First-principles data

Formula, Space group, Case, Theory, Remark, Result, measured
NaNCO, R3m, -, PBEsol, -, average volume per atom 14 Å³/atom, volume = 13.93 Å³/atom (diffraction)
RuIr, P4/mmm, -, PBE, -, density of states within about 0.2 eV of the Fermi energy 0.927 states/eV per atom; ⟨vF⟩ 6.861 10⁵ m/s, -
α-tantalum metal, -, -, PBE, -, density of states within about 0.2 eV of the Fermi energy 1.352 states/eV per atom; ⟨vF⟩ 5.868 10⁵ m/s; direction-averaged Drude plasma frequency 8.725 eV; direction-averaged ρλ 4.279 10⁻¹⁶ Ω m², "plasma energy = 7.2 eV (295 K, Drude fit)"
Ni3Si, Pm-3m, -, PBE, -, ⟨vF⟩ 1.618 10⁵ m/s, -
zinc germanium nitride, R-3m, -0.5% (0001) biaxial strain, MACE-MPA-0 (machine-learned potential), -, strain energy 0.711 meV atom⁻¹; ⟨σ∥⟩ (tension positive) -2.274 GPa, -
Ru2Al3, I4/mmm, -, PBEsol, -, room-temperature resistivity 9 micro-ohm cm, -
rhombohedral antimony, -, -1% (10-10) biaxial strain, PBEsol, -, average volume per atom 29 Å³/atom, "unstrained Sb (R-3m): volume = 30.21 Å³/atom (299 K, diffraction)"
cobalt monoboride, Pnma, -, PBEsol, without LO-TO splitting, maximum zone-center phonon frequency (no LO-TO splitting) 725 cm⁻¹, -
KAs4O6Br, P6/mmm, -, LDA, -, calculated min. direct gap 3.160 eV, -
L12 HfRh3, -, -1.2% (001) biaxial strain, WC, -, density of states within about 0.2 eV of the Fermi energy 0.840 states/eV per atom; ⟨vF⟩ 4.469 10⁵ m/s, -
MoIr3, P6_3/mmc, -, PBE, -, density of states within about 0.2 eV of the Fermi energy 0.587 states/eV per atom, -
half-Heusler YNiBi, -, -, PET-OMAD-S (machine-learned potential), -, average volume per atom 22 Å³/atom, -
ilmenite CdSnO3, R-3, -, PBEsol, -, bulk modulus K 144 GPa, CdSnO3 (phase not stated): bulk modulus = 185 GPa
nickel monoboride, Pnma, -, PBEsol, -, bulk modulus K 280 GPa, -
YNiSb, F-43m, "(001) plane strained biaxially by +3.6%, remaining dimensions unchanged", PET-OMAD-S (machine-learned potential), -, strain energy 36.31 meV atom⁻¹; ⟨σ∥⟩ (tension positive) 7.221 GPa, -
B2 rhodium aluminide, -, -, LDA, -, elastic modulus C44 123.9 GPa; Poisson's ratio from the Hill-averaged bulk and shear moduli 0.302; longitudinal sound velocity vl (polycrystalline) 6.591 km/s; transverse sound velocity vt of the polycrystalline aggregate 3.513 km/s; θD from the mean sound velocity 499.0 K, -
fluorite-type lanthanum dihydride, -, -1.5% (001) biaxial strain, r2SCAN, -, "density of states within about 0.2 eV of the Fermi energy 0.301 states/eV per atom; ⟨vF⟩ 5.376 10⁵ m/s; direction-averaged Drude plasma frequency 4.009 eV; bare in-plane plasma frequency ωp,ab 4.066 eV; ωp ∥ c 3.892 eV; direction-averaged ρλ 17.14 10⁻¹⁶ Ω m²", "LaH2 (Fm-3m): plasma energy = 3.88 eV (film, ellipsometry)"
YGaN2, P3m1, "(0001) plane strained biaxially by -3%, remaining dimensions unchanged", GLLB-SC, -, conduction-band effective mass 0.21 m0, -
2H-AgGaO2, P63/mmc, -, PBEsol, -, average volume per atom 12 Å³/atom, "AgGaO2 (Pna21): volume = 13.59 Å³/atom (293 K, diffraction)"
TiWHfC, P-6m2, -, PET-OMAD-S (machine-learned potential), without LO-TO splitting, maximum zone-center phonon frequency (no LO-TO splitting) 652 cm⁻¹, -
VNbCN, P3m1, -, PBEsol, -, formation energy per atom -0.8 eV/atom, -
WSiAs, P4/nmm, -, r2SCAN, -, formation energy per atom -0.1 eV/atom, -
hexagonal lanthana, -, +0.5% strain applied along the [11-20] axis, PBEsol, -, "softest optical mode frequency at q = 0 (negative if unstable) 103.8 cm⁻¹; mean κ_lat (T = 300 K) 3.758 W m⁻¹ K⁻¹; lattice thermal conductivity perpendicular to the c axis at 300 K 3.795 W m⁻¹ K⁻¹; phonon thermal conductivity along the c-axis at 300 K 3.683 W m⁻¹ K⁻¹; mean phonon thermal conductivity κph at 300 K, excluding phonon-isotope scattering 3.759 W m⁻¹ K⁻¹", -
rhombohedral BTO, -, +1.5% (0001) biaxial strain, PBE, -, calculated min. direct gap 2.880 eV, "unstrained BaTiO3 (tetragonal, P4mm): smallest direct gap = 3.13 eV (single crystal, 298 K, from k^2 extrapolation, optical absorption edge)"